monoclinic silver metaborate (AgBO2) [P21/c]
functional: PBEsol
mean electron mass: 0.53 electron masses

alpha-cristobalite SiO2 [P41212]
functional: LDA
volume: 11.9 Å³ per atom
expt.: volume = 14.36 Å³/atom (301 K, diffraction)

NiPdGe [P4/nmm], on the lattice of IrPdGe
functional: PBEsol
mean distance to the nearest neighbour: 2.469 Å
mean distance from the Ni site to its 12 nearest neighbours: 2.702 Å

trigonal CaZnO2 [P3m1], -4.5% biaxial strain in (11-20), no Poisson relaxation
functional: LDA
static permittivity: 7.9

monoclinic ordered Ge0.125Si0.875C [Cm]
functional: GFN1-xTB (tight binding)
theoretical band gap: 2.53 eV

cubic Sr2HfMnO6 [Fm-3m]
functional: PBE+U
lattice constant a: 7.965 Å

monoclinic Ga2NP [Pm]
functional: MACE-MPA-0+D3(BJ) (machine-learned potential)
volume: 15.4 Å³ per atom

tetragonal Ba3Si4 [P42/mnm]
functional: PET-MAD-S 1.6+D3(BJ) (machine-learned potential)
volume: 30.2 Å³ per atom

CuAu-ordered GaP0.5As0.5, ε_biax = -3% in the (001) plane
functional: PBE
remark: without LO-TO splitting
top optical phonon: 355 cm⁻¹

cubic GeHfO3 [Pm-3m]
functional: PBEsol
lowest optical phonon at the zone centre (negative if imaginary): -233.4 cm⁻¹
mean electronic relative permittivity: 8.249
long-wavelength refractive index (mean over directions): 2.872
birefringence (extraordinary less ordinary index): 0.000

anatase-type SnO2 [I41/amd]
functional: PBE
density: 5.863 g/cm³
mean distance to the nearest neighbour: 2.087 Å
lattice constant a: 4.056 Å
mean distance from the Sn site to its 6 nearest neighbours: 2.092 Å
expt.: SnO2 (tetragonal, P42/mnm): density = 6950 kg/m³, or 6.95 g/cm³ (293 K)

hexagonal erbium disilicide, ε_biax = -1% in the (0001) plane
functional: PBEsol
strain normal to the (0001) plane: 0.956 %

rhombohedral HfNbCN [R3m], -3% axial strain in the [1-100] direction
functional: r2SCAN
mean transverse strain: 0.781 %

orthorhombic TaVRe [Imma]
functional: PBE
remark: doubtful: it includes the strain energy of another functional's geometry
energy of formation: -0.26 eV per atom

monoclinic SnWO5 [Pm]
functional: LAK
hole mass (harmonic mean over directions): 2.176 m_e

B11 TiAg [P4/nmm], +1.5% axial strain in the [100] direction
functional: EAM (force field)
energy relative to the unstrained cell: 0.977 meV/atom
uniaxial stress, positive in tension: 1.024 GPa